First-principles data

- rock salt RhH: r2SCAN density 10.63 g/cm^3, E_coh per atom 3.84 eV atom⁻¹, DOS(E_F) 0.50 per eV per atom
- NbW2MoB4 (niobium tungsten molybdenum boride) (Amm2), (211) facet: RPBE DFT-RPBE adsorption energy E_ads of H -0.26 eV, DFT-RPBE adsorption energy E_ads of N -1.19 eV, RPBE adsorption energy difference E_ads(H) − E_ads(N) 0.926 eV
- Ba16Te7SO40 (P-1): r²SCANh computed energy band gap 3.76 eV
- V7Ga (F4132): r2SCAN (remark: the magnetic order is undecided) magnetic moment per atom 0.17 Bohr magnetons per atom
- LiBi (P4/mmm): RPA on RPBE's orbitals, for r²SCAN's lowest face RPA surface energy 0.42 J/m^2
- MnSn2Te4 (manganese tin telluride) (R-3m): r²SCAN+rVV10 exfoliation energy 20.99 meV Å⁻²
- Zr3TaC2N2 (01-18) (R-3m): the study of adsorption in HSE06+D4 (starting from r²SCAN's structures) HSE06+D4 adsorption energy of oxygen -0.609 eV
- Sn3O4 (tin oxide) (P2_1/c): HSE06 computed energy band gap 2.76 eV; vs experiment: Sn3O4 (P21/c): band gap = 2.61 eV (nanostructure, diffuse reflectance)
- Sr2HfO4 (strontium hafnium oxide) (P4_2/ncm), (001) facet: the study of adsorption in HSE06 (starting from r²SCAN's structures) adsorption energy E_ads of F at the HSE06 level 0.81 eV
- TlNbF6 (thallium niobium fluoride) (R-3), (01-12) facet: r²SCAN+rVV10 EA (semi-local DFT) 4.14 eV, VBM depth below vacuum (semi-local functional) 8.62 eV
- GeSbSe (C2/m): r²SCAN+D4 magnetic moment per atom 0.00 Bohr magnetons per atom
- CaCdSi2P4 (C2): r²SCAN+rVV10 enthalpy of formation -0.48 eV atom⁻¹
- La8V7WO32 (lanthanum vanadium tungsten oxide) (P1): PBEsol cell volume per atom 13.7 Å^3/atom
- PbMg7Ga16Te16Se16 (C2): HSEsol computed band gap with SOC 2.10 eV, density 4.99 g/cm^3, signed distance to the hull of all other phases (positive above) 42 meV per atom
- Sr3Ag2 (R-3), (10-11) surface: r2SCAN ΔE_H* (r2SCAN) -0.715 eV, r2SCAN E_ad(CO) -1.37 eV, E_ads(H) − E_ads(CO) (r²SCAN) 0.66 eV
- HfCuSi (hafnium copper silicide) (Pnma), (210) facet: r2SCAN ΔE_F* (r2SCAN) -2.132 eV
- chalcopyrite InGaP2 (I-42d), (102) surface: r2SCAN specific surface energy 0.79 J/m^2
- Sr8Ta15NbO48 (strontium tantalum niobium oxide) (P1): r²SCANh cell volume per atom 13.1 Å^3/atom
- MgSn(AsO4)2 (C2/m): r²SCAN, with faces that a learned potential relaxed and DFT didn't formation energy of a 5 nm nanoparticle from MLIP-relaxed slabs (no DFT relaxation) -1.663 eV atom⁻¹
- Ir2VSn intermetallic (I4/mmm), (112) facet: r2SCAN ΔE_ads of undissociated H2O at the r²SCAN level -0.75 eV
- Sb2AsSe (R-3m): r²SCAN+rVV10 magnetic moment per atom 0.00 Bohr magnetons per atom
- PbHf15O32 (lead hafnium oxide) (Im-3m): r2SCAN magnetic moment per atom 0.00 Bohr magnetons per atom
- Sr16Rh8Ta7SbO48 (I4/m): r2SCAN lightest principal electron mass 0.61 m_e, electron effective mass in the heaviest direction 0.70 m_e, CB to CB+1 separation ΔE at the CBM k-point 0.43 eV, closest approach in energy of the next band to the lowest conduction band in the vicinity of the CBM 0.33 eV, abs(E_c↑ − E_c↓) 0.00 eV, lowest hole effective mass in any crystal direction 1.64 m_e
- WSi (tungsten silicide) (P4/nmm), (001) facet: r2SCAN ΔE_F* (r2SCAN) -1.81 eV